DFT results

Task: estimate the GGA-PBE result for Co₂Zr₇Hf₂As₄ [P4/mbm].
Answer: volume 19 Å³ per atom

Q: What does r2SCAN meta-GGA give for Cd3ZnS4 [P-43m] (+1% biaxial strain in the (001) plane)?
A: The volume is 24 Å³ per atom.

Task: estimate the GGA-PBE result for AlWMo [Imm2] (at 8 GPa).
Answer: density of states within about 0.2 eV of the Fermi level 0.619 states/eV per atom and mean Fermi velocity 4.981 10⁵ m/s

Task: estimate the GGA-PBEsol result for a two-dimensional crystal of SnSSe (remark: doubtful).
Answer: electron affinity 5.1 eV

Q: What does GGA-PBEsol give for Al₂ScLaO₆ [R32]?
A: The mean electron effective mass is 2.06 electron masses.

When Gd2O3 (Ia-3) is measured, the highest zone-centre phonon is 569 cm⁻¹ (powder, Raman).
Q: What does GGA-PBEsol give for hexagonal Gd₂O₃ [P3̄m1] (remark: without LO-TO splitting)?
A: The highest zone-center phonon frequency is 470 cm⁻¹.

When AlN (P63mc) is measured, the volume is 10.43 Å³/atom (diffraction).
Task: estimate the PET-OMAD-S (machine-learned potential) result for AlN [Fm3̄m].
Answer: volume 8 Å³ per atom

In the lab, NbH2 (Fm-3m) shows a = 4.563 Å (fluorite type).
Task: estimate the GGA-PBEsol result for fluorite-type NbH₂ [Fm3̄m].
Answer: density 6.852 g/cm³, mean distance to the nearest neighbour 1.955 Å, lattice constant a 4.515 Å and mean distance from the Nb site to its 8 nearest neighbours 1.955 Å